Task: estimate the PET-OMat-S (machine-learned potential) result for rhombohedral AgSbSn (No. 166) (remark: doubtful: it relaxed to a cell whose proportions differ from the given one's by over 8%).
Answer: shear modulus (Hill average) 7.69 GPa, Young's modulus (Hill average) 22.02 GPa, elastic constant C11 72.02 GPa, elastic constant C12 61.49 GPa, elastic constant C13 49.26 GPa and elastic constant C33 51.32 GPa

Q: What does PET-OMAD-S+D3(BJ) (machine-learned potential) give for tetragonal In₄GeSb₂Te (No. 121)?
A: The shear modulus (Hill average) is 16.69 GPa, the Young's modulus (Hill average) is 44.67 GPa, the elastic constant C11 is 59.65 GPa, the elastic constant C12 is 39.08 GPa, the elastic constant C13 is 39.14 GPa and the elastic constant C33 is 59.25 GPa.

Q: What does PET-OMAD-S (machine-learned potential) give for hexagonal TiPd₂Al (No. 194)?
A: The shear modulus (Hill average) is 48.78 GPa, the Young's modulus (Hill average) is 132.5 GPa, the elastic constant C11 is 241.4 GPa, the elastic constant C12 is 117.9 GPa, the elastic constant C13 is 104.5 GPa and the elastic constant C33 is 269.1 GPa.

Task: estimate the PET-MAD-S 1.6 (machine-learned potential) result for TaRu4Al3 (Cmmm).
Answer: shear modulus (Hill average) 115.3 GPa, Young's modulus (Hill average) 291.0 GPa, Poisson's ratio (Hill average) 0.262, longitudinal speed of sound in a polycrystal 6.001 km/s, transverse speed of sound in a polycrystal 3.408 km/s and elastic Debye temperature 468.9 K

Task: estimate the MACE-MPA-0 (machine-learned potential) result for tetragonal MgFeO₂ (No. 123).
Answer: shear modulus (Hill average) 48.51 GPa, Young's modulus (Hill average) 129.3 GPa, highest zone-centre vibration of the computed cell 495.9 cm⁻¹, Poisson's ratio (Hill average) 0.333, longitudinal speed of sound in a polycrystal 6.645 km/s and transverse speed of sound in a polycrystal 3.326 km/s

Q: What does PET-OMat-S (machine-learned potential) give for triclinic ordered LaAl₀.₂₅Ga₀.₇₅O₃ (No. 2)?
A: The shear modulus (Hill average) is 82.60 GPa, the Young's modulus (Hill average) is 211.1 GPa, the Poisson's ratio (Hill average) is 0.278, the longitudinal speed of sound in a polycrystal is 6.272 km/s, the transverse speed of sound in a polycrystal is 3.481 km/s and the elastic Debye temperature is 504.5 K.

Q: What does EAM (force field) give for monoclinic NiAgCu₂ (No. 10)?
A: The shear modulus (Hill average) is 22.71 GPa, the Young's modulus (Hill average) is 63.90 GPa, the Poisson's ratio (Hill average) is 0.407, the longitudinal speed of sound in a polycrystal is 3.977 km/s, the transverse speed of sound in a polycrystal is 1.576 km/s and the elastic Debye temperature is 224.2 K.

Q: What does PET-OMat-S (machine-learned potential) give for monoclinic Li₂BaGeS₃Se (No. 8)?
A: The shear modulus (Hill average) is 20.29 GPa, the Young's modulus (Hill average) is 51.46 GPa, the Poisson's ratio (Hill average) is 0.268, the longitudinal speed of sound in a polycrystal is 4.299 km/s, the transverse speed of sound in a polycrystal is 2.420 km/s and the elastic Debye temperature is 278.2 K.

Q: What does PET-OMat-S (machine-learned potential) give for rhombohedral Ir₂Co₅ (No. 166)?
A: The shear modulus (Hill average) is 118.1 GPa, the Young's modulus (Hill average) is 299.6 GPa, the elastic constant C11 is 426.7 GPa, the elastic constant C12 is 138.7 GPa, the elastic constant C13 is 106.0 GPa and the elastic constant C33 is 387.9 GPa.

Q: What does PET-OMat-S (machine-learned potential) give for monoclinic CaMg₂S₃ (No. 12)?
A: The shear modulus (Hill average) is 42.76 GPa, the Young's modulus (Hill average) is 105.5 GPa, the Poisson's ratio (Hill average) is 0.233, the longitudinal speed of sound in a polycrystal is 6.869 km/s, the transverse speed of sound in a polycrystal is 4.052 km/s and the elastic Debye temperature is 495.4 K.

Q: What does PET-OMat-S (machine-learned potential) give for hexagonal La₂CoCuGe₂ (No. 187)?
A: The shear modulus (Hill average) is 25.44 GPa, the Young's modulus (Hill average) is 68.83 GPa, the elastic constant C11 is 122.3 GPa, the elastic constant C12 is 82.15 GPa, the elastic constant C13 is 54.17 GPa and the elastic constant C33 is 94.28 GPa.

Q: What does PET-OMat-S (machine-learned potential) give for cubic Ni₇Pb (No. 225)?
A: The shear modulus (Hill average) is 61.82 GPa, the Young's modulus (Hill average) is 165.1 GPa, the elastic constant C11 is 216.8 GPa, the elastic constant C12 is 142.3 GPa, the elastic constant C44 is 86.80 GPa and the Poisson's ratio (Hill average) is 0.335.

Q: What does SevenNet-l3i5 (machine-learned potential) give for triclinic Ta₆S (No. 2)?
A: The shear modulus (Hill average) is 36.89 GPa, the Young's modulus (Hill average) is 104.2 GPa, the Poisson's ratio (Hill average) is 0.412, the longitudinal speed of sound in a polycrystal is 4.055 km/s, the transverse speed of sound in a polycrystal is 1.569 km/s and the elastic Debye temperature is 203.2 K.

Q: What does GGA-PBEsol give for tetragonal BeCdSeTe (No. 115)?
A: The shear modulus (Hill average) is 24.14 GPa, the Young's modulus (Hill average) is 63.32 GPa, the elastic constant C11 is 91.65 GPa, the elastic constant C12 is 27.67 GPa and the elastic constant C13 is 45.81 GPa.

Task: estimate the SevenNet-0 (machine-learned potential) result for cubic CePd₂In (No. 225) (remark: doubtful: the cell is unstable against strain in DFT).
Answer: shear modulus (Hill average) 13.81 GPa, Young's modulus (Hill average) 39.59 GPa, elastic constant C11 105.5 GPa, elastic constant C12 95.93 GPa, elastic constant C44 27.06 GPa and Poisson's ratio (Hill average) 0.433

Task: estimate the SevenNet-l3i5 (machine-learned potential) result for PdCu4 (C2/m).
Answer: shear modulus (Hill average) 38.55 GPa, Young's modulus (Hill average) 106.7 GPa, Poisson's ratio (Hill average) 0.385, longitudinal speed of sound in a polycrystal 4.655 km/s, transverse speed of sound in a polycrystal 2.016 km/s and elastic Debye temperature 291.1 K

Q: What does MACE-MPA-0 (machine-learned potential) give for cubic TiIrCoCu (No. 216) (on the lattice of TiIrCoAl)?
A: The shear modulus (Hill average) is 39.25 GPa, the Young's modulus (Hill average) is 109.2 GPa, the elastic constant C11 is 179.3 GPa, the elastic constant C12 is 159.4 GPa, the elastic constant C44 is 88.69 GPa and the Poisson's ratio (Hill average) is 0.390.

Task: estimate the rigid-ion Morse (force field) result for rhombohedral calcium metastannate (No. 148).
Answer: shear modulus (Hill average) 64.40 GPa, Young's modulus (Hill average) 167.1 GPa, elastic constant C11 247.4 GPa, elastic constant C12 110.8 GPa, elastic constant C13 88.32 GPa and elastic constant C33 185.5 GPa
Experimentally, CaSnO3 (Pnma) has a shear modulus of 88 GPa (powder, ultrasonic interferometry).

Task: estimate the PET-MAD-S 1.6 (machine-learned potential) result for cubic AgPd₂Zn (No. 225) (started as I4/mmm).
Answer: shear modulus (Hill average) 25.14 GPa, Young's modulus (Hill average) 70.84 GPa, elastic constant C11 138.1 GPa, elastic constant C12 125.2 GPa, elastic constant C44 56.59 GPa and energy relative to the Fm-3m structure -0.31 meV/atom

Q: What does EAM (force field) give for monoclinic Fe₇Co₂Al₃ (No. 12)?
A: The shear modulus (Hill average) is 71.84 GPa, the Young's modulus (Hill average) is 184.7 GPa, the energy relative to the Immm order with 67% unlike pairs is -21.85 meV/atom, the Poisson's ratio (Hill average) is 0.285, the longitudinal speed of sound in a polycrystal is 6.025 km/s and the transverse speed of sound in a polycrystal is 3.301 km/s.

Task: estimate the PET-OMat-S (machine-learned potential) result for CdSnAsP (P1).
Answer: shear modulus (Hill average) 24.85 GPa, Young's modulus (Hill average) 63.67 GPa, highest zone-centre vibration of the computed cell 300.1 cm⁻¹, energy relative to the I212121 order 2.967 meV/atom, Poisson's ratio (Hill average) 0.281 and longitudinal speed of sound in a polycrystal 4.029 km/s

Q: What does PET-OMat-S (machine-learned potential) give for rhombohedral barium zirconium oxide (No. 148) (on the lattice of SrZrO3)?
A: The shear modulus (Hill average) is 48.29 GPa, the Young's modulus (Hill average) is 129.5 GPa, the elastic constant C11 is 228.9 GPa, the elastic constant C12 is 123.5 GPa, the elastic constant C13 is 77.25 GPa and the elastic constant C33 is 213.2 GPa.
In the lab, unstrained BaZrO3 (Pm-3m) shows a shear modulus of 103 GPa and a Young's modulus of 240.5 GPa (polycrystal, 96% dense, 298 K).

Task: estimate the SevenNet-0 (machine-learned potential) result for monoclinic AgTeO₃ (No. 11).
Answer: shear modulus (Hill average) 26.03 GPa, Young's modulus (Hill average) 67.28 GPa, Poisson's ratio (Hill average) 0.292, longitudinal speed of sound in a polycrystal 3.682 km/s, transverse speed of sound in a polycrystal 1.995 km/s and elastic Debye temperature 272.4 K

Q: What does DFT-LDA give for rhombohedral KScSSe (No. 160)?
A: The shear modulus (Hill average) is 34.30 GPa, the Young's modulus (Hill average) is 85.11 GPa, the elastic constant C11 is 105.8 GPa, the elastic constant C12 is 29.72 GPa and the elastic constant C13 is 31.61 GPa.